Computed values

At the PBE level, RuIr$_{3}$O$_{8}$ (space group R-3, #148) (+3% biaxial strain parallel to (11-20)) (remark: doubtful) shows a density of electronic states g(E) within roughly 0.4 eV on either side of the Fermi level of 0.629 states/eV per atom.
At the PBE level, ScInN$_{2}$ (space group R-3m, #166) (+2% biaxial strain parallel to (10-10)) shows an E$_{strain}$ of 10.32 meV per atom and a mean in-plane stress (negative in compression) of 6.589 GPa.
At the rev-vdW-DF2 level, cotunnite-type SnCl2 (space group Pnma) (+4.5% biaxial strain in the (100) plane, other dimensions held) (remark: doubtful) shows an electron band mass of 0.89 m_0.
According to PBEsol, Sn2Hg4Se3Te3 (space group Cm) has a density of electronic states g(E) within roughly 0.4 eV on either side of the Fermi level of 0.300 states/eV per atom.
At the r2SCAN level, Bi$_{4}$SeS$_{5}$ (space group P2$_{1}$/m, #11) shows a theoretical E$_{g}$ of 1.35 eV.
According to CHGNet 0.3.0 (machine-learned potential), Ba$_{2}$Bi$_{2}$O$_{5}$ (space group P2$_{1}$/c, #14) (-2.4% biaxial strain parallel to (001)) has an E$_{strain}$ of 4.928 meV per atom and a mean in-plane stress (negative in compression) of -1.650 GPa.
At the GFN1-xTB (tight binding) level, NbMoS$_{2}$Se$_{2}$ (space group P-6m2, #187) (-3% biaxial strain parallel to (0001)) (remark: doubtful: it relaxed to a cell whose proportions differ from the given one's by over 8%) shows a density of electronic states g(E) within roughly 0.2 eV on either side of the Fermi level of 0.867 states/eV per atom, an E$_{strain}$ of 15.36 meV per atom and a mean in-plane stress (negative in compression) of -4.885 GPa.
According to B3LYP, 2H-tungsten diselenide (uniaxially strained by -2.4% along [0001]) has a theoretical minimum direct band gap of 2.522 eV. Experiment gives unstrained WSe2 (P63/mmc) a smallest direct gap of 1.62 eV (300 K, piezoreflectance).
According to HSE06@PBE, Ba$_{2}$ZrSnO$_{6}$ (space group P4/mmm, #123) (+3.6% biaxial strain parallel to (110)) has a theoretical minimum direct band gap of 4.870 eV. Measurements on unstrained BaZr0.5Sn0.5O3 (alloy, Pm-3m) find a band gap of 4.2 eV (UV-vis diffuse reflectance at room temperature).
According to PBE, ScAlN2 (space group R-3m) has a lowest ω$_{opt}$(Γ) (< 0 if imaginary) of 205.3 cm^-1, an average ε$_{∞}$ of 8.032, a long-wavelength index of refraction (isotropic average) of 2.834 and a birefringence Δn (n$_{e}$ − n$_{o}$) of -0.025.
At the PBEsol level, indium oxide (In$_{2}$O$_{3}$) (space group P-3m1, #164) shows an elastic stiffness c33 of 128.1 GPa and an elastic stiffness c44 of 61.74 GPa.
At the HSE06 level, Ba$_{3}$V$_{2}$O$_{7}$ (space group I4/mmm, #139) (in the unit cell of Ba$_{3}$Zr$_{2}$O$_{7}$) shows a magnetic moment of 0.17 μB/atom.
At the SevenNet-l3i5 (machine-learned potential) level, Cu$_{6}$RuPdN$_{2}$ (space group P4/mmm, #123) shows a lowest ω$_{opt}$(Γ) (< 0 if imaginary) of 70.29 cm^-1.
According to PET-OMAD-S (machine-learned potential), Sc3Ga2N5 (space group I4/mmm) has a V/N of 10.5 Å3/atom.
At the r2SCAN level, IrNi3Sn4 (space group R3m) shows a density of electronic states g(E) within roughly 0.2 eV on either side of the Fermi level of 0.427 states/eV per atom.
According to PBE+D3(BJ), Re$_{4}$Se$_{5}$Te$_{3}$ (space group P3m1, #156) has a V/N of 20.9 Å3/atom.
According to PET-MAD-S 1.6 (machine-learned potential), TiMoN$_{2}$ (space group P-6m2, #187) has a lowest ω$_{opt}$(Γ) (< 0 if imaginary) of 125.5 cm^-1.
According to r2SCAN, pyrochlore lanthanum zirconate (uniaxially strained by +3% along [001]) has an electron band mass of 1.02 m_0.
At the LDA level, MnFe$_{3}$Ge$_{8}$ (space group C222, #21) (+2% [010] uniaxial strain, lateral dimensions fixed) shows a magnetic moment of 0.34 μB/atom.
According to PET-OMat-S (machine-learned potential), Ti$_{3}$Pd$_{3}$GeSi$_{2}$ (space group P-62m, #189) has an elastic stiffness c44 of 85.50 GPa, a Poisson's ratio (Hill) of 0.327, a longitudinal acoustic velocity (polycrystalline average) of 5.758 km s⁻¹, a polycrystalline shear wave velocity of 2.920 km s⁻¹ and a Debye temperature Θ$_{D}$ from the average sound velocity of 391.9 K.
According to RPBE, rock-salt GeSe (space group Fm-3m) has a ΔE$_{f}$ of -0.14 eV/atom. Measurements on GeSe (Pnma) find a formation enthalpy of -50.3 kJ/mol (298.15 K).
According to PBE, HfSiCSn (space group P3m1, #156) has a density of 7.334 g/cc, a mean distance to the closest neighbouring atom of 2.289 Å, a lattice parameter a of 3.353 Å, a length of lattice vector c of 15.69 Å and a mean first-shell distance at the Hf site of 2.820 Å.
At the PBEsol level, ZnGeCSe (space group I2$_{1}$2$_{1}$2$_{1}$, #24) (P = 10 GPa) shows a lattice parameter a of 4.755 Å, a b lattice parameter of 4.986 Å, a length of lattice vector c of 10.31 Å, a density of 6.225 g/cc, a mean distance to the closest neighbouring atom of 2.044 Å and a minimum first-shell coordination distance d$_{min}$ of Ge of 1.907 Å.
According to PBEsol, PtNiGeSi (space group Pmn2$_{1}$, #31) (+1.2% biaxial strain parallel to (001)) has a V/N of 14.2 Å3/atom.